Calculated properties

Within r²SCAN, NbNiCu [P-6m2, no. 187] is found to have a bare plasma frequency ω_pl of 5.85 eV, a root mean square (RMS) electron velocity on the Fermi surface of 4.75 ×10⁵ m/s, a λ × ρ_0 of 7.37 ×10⁻¹⁶ Ω m², a smallest principal plasma frequency of 5.44 eV, a maximum Drude plasma frequency of 6.58 eV and an electrical resistivity times electron mean free path (ρ·λ) for transport along the best axis of 6.44 ×10⁻¹⁶ Ω m².
CsAsBrF3 [P-1] was studied in HSE, where its calculated minimum direct band gap equals 5.32 eV and its bandgap calculated with spin–orbit coupling (SOC) equals 5.23 eV.
C5H7BClNO2 [Pc, no. 7] was studied in r2SCAN+rVV10, where its rigidity modulus equals 9.3 GPa, its modulus of elasticity in tension equals 23.6 GPa, its Poisson's ratio (μ) equals 0.27, its crystal density equals 1.56 g/cm3, its K equals 16.0 GPa and its universal anisotropy index A^U equals 6.4.
Within r²SCAN, Nd2Mn3Cu9P7 [P-6] is found to have a V/N of 14.5 Å³ per atom. In experiments on it, the volume is 14.72 Å³/atom (173 K, diffraction).
Within GW (G0W0@r2SCAN), LaAg(SO4)2 [P-1, no. 2] is found to have a calculated minimum direct band gap of 7.35 eV, a Z(VBM) of 0.80, a Z_CBM of 0.85, a bandgap calculated with spin–orbit coupling (SOC) of 7.11 eV and a calculated minimum direct band gap with spin-orbit coupling of 7.20 eV.
potassium heptafluoroprotactinate(V) (K2PaF7) [C2/c, no. 15] was studied in r2SCAN with spin–orbit coupling, where its hole-band spin splitting equals 0.00 meV, its valence-band spin-splitting constant equals 0.00 eV Å, its conduction-band spin splitting equals 0.00 meV and its CB spin-splitting coefficient α equals 0.00 eV Å.
Within r²SCAN, YNi3AlB [P6/mmm, no. 191] is found to have a minimum Ni–B interatomic distance of 2.02 Å, a minimum Ni–Al interatomic distance of 2.47 Å, a minimum Y–Ni interatomic distance of 2.92 Å and a minimum Y–Al interatomic distance of 2.99 Å.
Within r²SCAN, Y2Sc3S7 [C2/m, no. 12] is found to have a ΔE_f of -2.31 eV per atom.
Sr2Eu(AsO4)2 [R-3m] was studied in r²SCAN, where its volume magnetization μ_0M equals 0.45 T and its spin polarization at the Fermi level equals 85 %.
CeNiV2O8 [P-3m1] was studied in r2SCAN+U, where its average Bader volume of Ce equals 16.8 Å^3, its average Bader volume of Ni equals 9.0 Å^3, its average Bader volume of V equals 7.8 Å^3 and its average Bader volume of O equals 15.7 Å^3.
CaYRh2 [Fm-3m] was studied in r²SCAN, where its electronic density of states at the Fermi level N(E_F) equals 0.35 per eV per atom.
The 155Gd Mössbauer spectrum of KGdTa2O7 [P4/mmm] was studied in r²SCAN, where its isomer shift δ at the Gd site referred to a source embedded in SmPd3 equals 0.73 mm/s, its Gd quadrupole coupling constant equals 2.02 mm/s, its zz component of the Gd electric-field-gradient tensor in its principal axis system equals 4.59 ×10²¹ V/m² and its quadrupole asymmetry parameter for gadolinium equals 0.00.
BaRh2Si2 [P21/c, no. 14] was studied in r²SCAN, where its average Ba Bader charge equals 1.31 e, its average Rh Bader charge equals -1.18 e and its average Si Bader charge equals 0.53 e.
NaLiCuH3 [P21/m, no. 11] was studied in r2SCAN shifted to the HSE06 gap, where its energy at which direct absorption first reaches 1 per micrometre equals 3.70 eV, its calculated blueshift of the absorption onset from the bandgap equals 0.51 eV, its energy at which direct absorption first reaches 10 per micrometre equals 3.71 eV, its direct-transition absorption coefficient α(589 nm) equals 0.00 per μm and its photovoltaic efficiency limit of a 0.5 μm film from direct optical transitions equals 0.5 %.
Within r²SCAN, TiNiPdZn [I-4m2] is found to have a rigidity modulus of 57.1 GPa, a modulus of elasticity in tension of 155 GPa, a Poisson's ratio (μ) of 0.35, a crystal density of 8.61 g/cm3, a K of 174 GPa and a universal anisotropy index A^U of 4.3.
Fr2TlYF6 [Fm-3m, no. 225] was studied in r²SCAN, where its zz component of the Fr electric-field-gradient tensor in its principal axis system equals 0.00 ×10²¹ V/m², its zz component of the Tl electric-field-gradient tensor in its principal axis system equals 0.00 ×10²¹ V/m², its zz component of the Y electric-field-gradient tensor in its principal axis system equals 0.00 ×10²¹ V/m², its zz component of the F electric-field-gradient tensor in its principal axis system equals 0.83 ×10²¹ V/m² and its quadrupole asymmetry parameter for fluorine equals 0.00.
MgPd14Sb [P4/mmm, no. 123] was studied in r²SCAN, where its ΔE_f equals -0.24 eV per atom.
Within r²SCAN, SrCuS2 [P4/nmm, no. 129] is found to have a V/N of 21.1 Å³ per atom.
Within r²SCAN, LaAu4As [F-43m] is found to have a number of 5d electrons per lanthanum atom in filled states of 2.0, a mean energy of the filled lanthanum 5d states measured from the Fermi level of -3.86 eV, a number of 4f electrons per lanthanum atom in filled states of 0.2, a mean energy of the filled lanthanum 4f states measured from the Fermi level of -2.65 eV, a number of 5d electrons per gold atom in filled states of 9.7 and a mean energy of the filled gold 5d states measured from the Fermi level of -4.82 eV.
CrPd14Cu [P4/mmm, no. 123] was studied in r²SCAN, where its average Bader volume of Cr equals 10.3 Å^3, its average Bader volume of Pd equals 15.2 Å^3 and its average Bader volume of Cu equals 11.2 Å^3.
Within r2SCAN+rVV10, Ba2CePaP4 [P2/m, no. 10] is found to have a bare plasma frequency ω_pl of 1.02 eV, a root mean square (RMS) electron velocity on the Fermi surface of 1.44 ×10⁵ m/s, a λ × ρ_0 of 108 ×10⁻¹⁶ Ω m², a smallest principal plasma frequency of 0.95 eV, a maximum Drude plasma frequency of 1.07 eV and an electrical resistivity times electron mean free path (ρ·λ) for transport along the best axis of 95.2 ×10⁻¹⁶ Ω m².
Within r²SCAN, DyPaMoO6 [P42nm, no. 102] is found to have a hole effective mass in the ab plane of 14 m₀ and a hole effective mass along c of 11 m₀.
Within r²SCAN, Y3Co [C2/m, no. 12] is found to have a volume magnetization μ_0M of 0.060 T and a spin polarization at the Fermi level of 12 %.
Within r²SCAN, LaAg(SeO4)2 [P-1] is found to have a number of 4d electrons per silver atom in filled states of 9.9, a barycentre of the filled part of the Ag 4d band referenced to the valence band edge E_v of -0.73 eV, a number of 5d electrons per lanthanum atom in filled states of 1.0, a barycentre of the filled part of the La 5d band referenced to the valence band edge E_v of -4.23 eV, a number of 4f electrons per lanthanum atom in filled states of 0.2 and a barycentre of the filled part of the La 4f band referenced to the valence band edge E_v of -3.06 eV.